Simulation summary

* MoRuSi [F-43m, no. 216]: SevenNet-l3i5 (machine-learned potential) lowest q = 0 optical phonon frequency ν_opt (minus sign if imaginary) 207.5 cm^-1
* LaTaO4 [Pmn2_1, no. 31]: GGA-PBEsol cell volume per atom 24.0 Å^3/atom [experimental value: LaTaO4 (Cmc21): volume 13.72 Å³/atom (diffraction)]
* RuB2-type OsB2: SCAN DOS within ~0.4 eV of E_F 0.189 states/eV per atom
* K2NiF4-type Sr2VO4: GGA-PBEsol DOS within ~0.4 eV of E_F 0.299 states/eV per atom, spin polarization P close to the Fermi level 68.38 %, largest single-site spin moment (m_max) 0.713 μ_B
* HfMo2N3 [C2/m, no. 12], (010) biaxial strain, ε_∥ = +2.4%, ε_⊥ = 0: GGA-PBEsol mean NN distance 2.210 Å, shortest center-to-vertex distance in the Mo coordination polyhedron 2.193 Å, maximum first-shell Mo–neighbour separation r_max 2.275 Å
* hexagonal-diamond Ge, ε_[11-20] = +1%, uniaxial: GGA-PBE (remark: without LO-TO splitting) top zone-centre optical mode 275 cm^-1 [experimental value: unstrained Ge (4-layer polytype, P63/mmc): highest zone-centre phonon 299 cm⁻¹ (powder, Raman)]
* Ti3Zn [Pmm2, no. 25], (001)-plane biaxial strain: +0.75%: GGA-PBE cell volume per atom 16.6 Å^3/atom
* SnPtS2Te2, 2D sheet: GGA-PBE (remark: doubtful) EA 4.28 eV
* Mg4As2S [P-6m2, no. 187]: revPBE+D3(BJ) cell volume per atom 25.8 Å^3/atom
* ordered Si0.5Ge0.5 [Imm2, no. 44]: PET-OMAD-S (machine-learned potential) Debye temperature (elastic) 366.4 K
* ZnSn3O4 [I4mm, no. 107], ε_[001] = +2%, uniaxial: PBE+D3(BJ) strain averaged over the two transverse directions -0.102 %
* TaNb5AsP5 [Cm, no. 8]: PET-MAD-S 1.6 (machine-learned potential) cell volume per atom 16.2 Å^3/atom
* K2Ag2SeTe [P4mm, no. 99], (001)-plane biaxial strain: -1%: GGA-PBEsol lowest q = 0 optical phonon frequency ν_opt (minus sign if imaginary) 27.20 cm^-1
* FeCoPd [P3m1, no. 156]: GGA-PBEsol DOS within ~0.2 eV of E_F 1.190 states/eV per atom, mean Fermi speed 2.422 10⁵ m/s, spin polarization P close to the Fermi level -71.30 %, largest single-site spin moment (m_max) 2.694 μ_B
* Sr2PbTiO6 [I4/m]: GGA-PBEsol (remark: doubtful) harmonic mean of the directional hole effective masses 2.285 m₀
* Cu: rSCAN cell volume per atom 11.5 Å^3/atom [experimental value: volume 11.81 Å³/atom (diffraction)]
* NaBTe2 [Amm2]: GGA-PBE E_form -0.05 eV atom⁻¹
* MnFeGe [P6_3/mmc, no. 194], (0001)-plane biaxial strain: -0.5%: LAK DOS within ~0.2 eV of E_F 0.973 states/eV per atom, spin polarization P close to the Fermi level -67.49 %, largest single-site spin moment (m_max) 3.311 μ_B
* Cu8O2SeS [F-43m]: PET-OMat-S (machine-learned potential) cell volume per atom 16.9 Å^3/atom
* Si8CGe7 [C2, no. 5]: DFT-LDA harmonic mean of the directional hole effective masses 0.219 m₀
* YPb2 [P6/mmm, no. 191]: GGA-PBEsol calculated density 9.697 g/cm^3, mean NN distance 3.217 Å, lattice constant a 5.380 Å, lattice parameter c 3.439 Å, avg. NN distance at the Pb site (3 neighbors) 3.106 Å
* LaLuY2O6 [Pm, no. 6], ε_[010] = -3%, uniaxial: WC (remark: doubtful) harmonic mean of the directional hole effective masses 1.082 m₀
* ordered HgS0.8Se0.2 [Immm, no. 71]: SCAN (remark: doubtful: it includes the strain energy of another functional's geometry) E_form 0.00 eV atom⁻¹
* Ca2TiSnO6 [P4/mmm, no. 123]: r²SCAN E_form -2.88 eV atom⁻¹
* Pb3C2Ge [Cm, no. 8]: GGA-PBEsol E_form 1.17 eV atom⁻¹
* PtNi3GeSi3 [Pm]: r²SCAN DOS within ~0.2 eV of E_F 0.267 states/eV per atom
* CuAlCr4S8 [F-43m], +0.75% biaxial strain in the (001) plane: PBE0 largest single-site spin moment (m_max) 2.832 μ_B [experimental value: unstrained CuAlCr4S8 (F-43m): ordered moment 2.2 μB (for Cr, 2 K, powder neutron diffraction)]
* SnSSe, 2D sheet, at the lattice parameters of TiSSe: DFT-LDA (remark: doubtful) work function Φ 5.12 eV
* ZrTa2NbN4 [P2/m, no. 10]: MACE-MPA-0 (machine-learned potential) Voigt–Reuss–Hill shear modulus 58.89 GPa, Young's modulus (Voigt–Reuss–Hill average) 166.5 GPa, polycrystalline Poisson's ratio ν (Hill average) 0.414, longitudinal acoustic velocity (polycrystalline average) 6.012 km s⁻¹, v_t (polycrystal) 2.308 km s⁻¹, Debye temperature (elastic) 347.2 K
* ordered GeTe0.5Se0.5, 2D sheet: RPBE harmonic mean of the directional hole effective masses 0.197 m₀
* NiSi [Pmmn, no. 59], -2.25% uniaxial deformation along [100], cell otherwise fixed: DFT-LDA lowest q = 0 optical phonon frequency ν_opt (minus sign if imaginary) 184.9 cm^-1
* AgCuCl2 [P3m1, no. 156]: PBE0 calculated electronic band gap 2.75 eV